First-principles data

trigonal MgScCl$_{4}$ (P$\bar{3}$m1, trigonal) by r²SCAN+rVV10 => volume per atom 22.0 Å³/atom
monoclinic Ba$_{8}$Mn$_{8}$O$_{21}$(11$\bar{2}$) (C2, monoclinic) by r²SCAN (remark: may be polar) => surface energy σ 1.05 J/m²
orthorhombic HgBe$_{4}$Se$_{5}$ (Cmc2$_{1}$, orthorhombic) by r²SCAN+rVV10 => net magnetization 0.00 μ_B/atom
orthorhombic Nb$_{2}$SeS$_{2}$ (C222$_{1}$, orthorhombic) by optB88-vdW => ΔE$_{f}$ -1.12 eV per atom
Sr2RhCu2 (Immm) by r²SCAN => ΔE$_{f}$ -0.14 eV per atom
tetragonal RbInO$_{2}$ (I$\bar{4}$2d, tetragonal) by the relaxation of a second structure type (r²SCAN+rVV10) => DFT E$_{g}$(α-NaFeO$_{2}$ type) − E$_{g}$(original phase) 0.60 eV, volume change on transformation to the α-NaFeO$_{2}$-type structure -18.4 %
monoclinic Mg$_{7}$V$_{5}$O$_{12}$ (Cm, monoclinic) by r²SCAN+U => E(lowest collinear) − E(spin spiral) 3.7 meV per magnetic atom, turn angle per unit length of the magnetic spiral 354 ° per nm, real-space periodicity of the spiral magnetic order 10 angstrom, canting angle from collinear alignment of the spin spiral's closest spins that rotate relative to each other 80 deg
Ba2ZnMoO6 (Fm-3m) by r²SCAN => bulk elastic modulus 141 GPa
monoclinic CaCuO$_{2}$ (C2/m, monoclinic) by r²SCAN+U => bulk elastic modulus 117 GPa [measured: CaCuO2 (P4/mmm): bulk modulus = 96 GPa]
orthorhombic BaWSe$_{4}$ (Pnma, orthorhombic) by r²SCAN+rVV10 => volume per atom 31.2 Å³/atom
Li2MgAs2 (C2/m) by r²SCAN+rVV10 => net magnetization 0.00 μ_B/atom
monoclinic Cs$_{4}$Cu$_{4}$MgCoScF$_{24}$ (P2/m, monoclinic) by r²SCAN+U => ΔE$_{f}$ -2.53 eV per atom
orthorhombic Cu$_{5}$AlO$_{3}$S (Pca2$_{1}$, orthorhombic) by r²SCAN+rVV10 => computed band gap 0.00 eV
cubic K$_{2}$SiF$_{6}$ (Fm$\bar{3}$m, cubic) by r²SCAN+rVV10 => theoretical density 2.94 g/cm3, formation energy with respect to competing phases 5 meV per atom, cohesive energy E$_{c}$ 4.77 eV per atom [measured: density = 2.665 g/cm³ (hieratite, synthetic)]
orthorhombic Sr$_{3}$V$_{2}$MoGe$_{3}$ (Pmm2, orthorhombic) by r²SCAN => largest atomic magnetic moment 1.79 μ_B, spontaneous magnetization 0.01 T, magnitude of the spin polarization at the Fermi level 7 %, min(E$_{non}$-FM) − E$_{FM}$ -100 meV per magnetic atom
orthorhombic PbHg$_{2}$F$_{6}$ (Cmce, orthorhombic) by r²SCAN => volume per atom 15.3 Å³/atom